| compound | space group | case | method | remark | formation energy [eV/atom] | measured |
|---|---|---|---|---|---|---|
| AgAl(S0.75Se0.25)2 | #122 | disordered solid solution | r²SCAN | - | -0.86 | - |
| Co0.233Ru0.767Ga | #221 | disordered solid solution | r²SCAN | - | -0.29 | - |
| YNiSb0.743Bi0.257 | #216 | disordered solid solution | r²SCAN | - | -0.93 | - |
| magnesium molybdenum nitride Mg3MoN4 | #31 | - | r²SCAN | - | -1.00 | - |
| InGaSe (In content 89.6%) | #187 | disordered solid solution | r²SCAN+rVV10 | - | -0.65 | - |
| PTeS3 | #14 | - | r²SCAN+rVV10 | - | -0.09 | - |
| BaCaNi3 intermetallic | #156 | - | r²SCAN+rVV10 | - | -0.02 | - |
| Li2Cd(CO3)2 | R-3 | - | r²SCAN+rVV10 | - | -1.79 | - |
| strontium niobium oxide Sr3Nb4O12 | #204 | - | r²SCAN | - | -3.12 | - |
| gallium(II) sulfide (GaS) | #166 | - | r²SCAN+rVV10 | - | -0.77 | GaS (P63/mmc): formation enthalpy = -46.4 kcal/mol (298 K, combustion calorimetry) |
| V1.5Ti0.5O3 | C2/c | random alloy | r²SCAN+U | - | -2.70 | - |
| Ge1.889Si1.111N4 | #176 | disordered solid solution | r²SCAN | - | -0.57 | - |
| dolomite CaMg(CO3)2 | R-3 | - | r²SCAN | - | -2.33 | formation enthalpy = -2330 kJ/mol, or -2.41 eV/atom (298.15 K, Holland-Powell assessment of calorimetry and phase equilibria) |
| SrInYO4 | #62 | disordered solid solution | r²SCAN | - | -2.92 | - |
| indium gallium nitride InGaN2 | #122 | - | r²SCAN | - | -0.34 | - |
| AgAl(Te0.25S0.75)2 | #122 | disordered solid solution | r²SCAN+rVV10 | - | -0.74 | - |
| RhGeS3 | #11 | - | r²SCAN+rVV10 | - | -0.46 | - |
| BaAg2SiSe4 | #121 | - | r²SCAN+rVV10 | - | -0.92 | - |
| double perovskite Sr2CoTeO6 | - | - | r²SCAN+U | - | -2.24 | - |
| Nb0.75Zr0.25B2 | #191 | disordered solid solution | r²SCAN | - | -0.83 | - |
| TaNiTe5 | Cmcm | - | r²SCAN+rVV10 | - | -0.33 | - |
| GeSnSe (Ge content 37.5%) | #62 | disordered solid solution | r²SCAN+rVV10 | - | -0.37 | - |
| (Gd0.75Ho0.25)2Ti2O7 | #227 | disordered solid solution | r²SCAN | The cell didn't keep the structure that is given, since the atoms of one kind of site moved 0.09 Å together, so its values are those of a distorted form | -3.61 | - |
| nickel cobalt chloride Ni2CoCl6 | #12 | - | r²SCAN+U+rVV10 | - | -1.04 | - |
| iridium niobium sulfide IrNb9S20 | #2 | - | r²SCAN+rVV10 | - | -1.11 | - |
| Fe2BP3O12 | #176 | - | r²SCAN+U | - | -2.33 | - |
| YTi0.625V0.375O3 | #62 | disordered solid solution | r²SCAN+U | - | -3.48 | - |
| Ag0.75Hf0.25 | #194 | disordered solid solution | r²SCAN | - | 0.09 | - |
| BiSb3Te6 | #166 | - | r²SCAN+rVV10 | - | -0.17 | - |
| Au0.254Pt0.746 | #225 | disordered solid solution | r²SCAN | - | 0.05 | - |
| Pb0.745Sr0.255S | #225 | disordered solid solution | r²SCAN+rVV10 | - | -1.13 | - |
| Cu2Zn0.875Mg0.125SiS4 | #31 | disordered solid solution | r²SCAN | - | -0.70 | - |